When tetragonal AgDySe₂ (#109) is calculated with r2SCANh (remark: 4f levels left out), the calculated least direct gap is 2.66 eV and the calculated band gap with spin-orbit coupling is 1.55 eV.

When monoclinic Be₂MgSe₃ (#9) is calculated with HSE, the calculated least direct gap is 3.84 eV, the calculated band gap with spin-orbit coupling is 3.40 eV, the density is 3.90 g/cm³ and the energy above competing phases is 52 meV/atom.

We ran HSE on monoclinic GaNaGe₂O₆ (#15) and found that its calculated least direct gap is 5.00 eV, its calculated band gap with spin-orbit coupling is 4.83 eV, its density is 4.81 g/cm³ and its energy above competing phases is 6 meV/atom.

When Ag2CdSiSe2S2 (C2) is calculated with HSE, the calculated least direct gap is 1.90 eV.

When YWN2 (P-1) is calculated with HSE, the calculated least direct gap is 0.82 eV and the calculated band gap with spin-orbit coupling is 0.41 eV.

We ran HSE on tetragonal Ti₃Bi₂La₂O₁₂ (#139) and found that its calculated least direct gap is 3.91 eV, its density is 7.16 g/cm³ and its energy above competing phases is 7 meV/atom.

We ran HSE on TbScO3 (Pnma) (remark: 4f levels left out) and found that its calculated least direct gap is 6.34 eV. Experiment gives TbScO3 (Pnma) a band gap of 5.61 eV (film, ellipsometry).

When orthorhombic Dy₂Se₃ (#62) is calculated with HSE06+D3 (remark: 4f levels left out), the calculated least direct gap is 0.78 eV.